Simulation summary

We ran WC on Nb3Mo3CoAg (space group No. 146) and found that its mean density of states in a window of roughly ±0.2 eV centred on E_F is 1.162 states/eV per atom, its DOS spin polarization near E_F is 10.20 % and its maximum site-projected spin moment is 0.921 μB.
When β-Hg2MoO4 (space group P21/c) (+1.6% uniaxial strain along [001]) is calculated with r²SCAN+D3(BJ), the orientationally averaged effective hole mass (harmonic average) is 0.840 mₑ, the energy difference ΔE with respect to the unstrained lattice is 0.271 meV/atom and the applied uniaxial stress (σ > 0 for tension) is 0.337 GPa.
When ordered Mg0.25Zn0.75Se0.5Te0.5 (space group No. 156) is calculated with PET-OMat-S (machine-learned potential), the V/N is 28 Å³/atom.
We ran DFT-PBE on TaMoC2 (space group No. 164) and found that its stiffness matrix element C13 is 247.6 GPa, its stiffness matrix element C33 is 639.6 GPa, its stiffness matrix element C44 is 217.0 GPa, its Poisson's ratio ν_H in the Hill approximation is 0.252, its isotropic aggregate V_P is 7.164 km/s and its transverse wave speed c_T in a polycrystalline solid is 4.126 km/s.
When AlCu (space group No. 221) is calculated with DFT-r2SCAN (remark: doubtful: it includes the strain energy of another functional's geometry), the E_f is -0.2 eV/atom. In experiments on AlCu (C2/m), the formation enthalpy is -9.8 kcal/mol, or -0.212 eV/atom (298 K).
We ran DFT-PBE on GeSe (space group No. 72) (at 2 GPa) and found that its mean density of states in a window of roughly ±0.4 eV centred on E_F is 0.220 states/eV per atom and its relative enthalpy (rocksalt structure taken as zero) is 103.8 meV/atom.
When TaMoCN (space group No. 25) is calculated with DFT (LDA) (remark: doubtful: it includes the strain energy of another functional's geometry), the E_f is -0.8 eV/atom.
We ran DFT-PBEsol on Ga3AlN3P (space group No. 156) (+2.25% shear strain between [0001] and [1-100]) and found that its mean density of states in a window of roughly ±0.2 eV centred on E_F is 0.061 states/eV per atom, its energy difference ΔE with respect to the unstrained lattice is 1.259 meV/atom and its τ is 1.361 GPa.
We ran DFT-r2SCAN on SiC (space group No. 194) and found that its orientationally averaged effective hole mass (harmonic average) is 0.556 mₑ. As measured, SiC (alpha, wurtzite, P63mc) has a hole mass of 1 m_e (300 K).
We ran WC on RhCd2 (space group P4/mmm) and found that its elastic-constant Debye temperature T_D is 284.7 K.
We ran mBJ on Sn2GaNbO6 (space group No. 123) (remark: doubtful) and found that its CBM effective mass is 0.52 mₑ.
When Ti (space group No. 229) is calculated with DFT (LDA), the V/N is 16 Å³/atom. As measured, it has a volume of 17.68 Å³/atom (298 K, diffraction).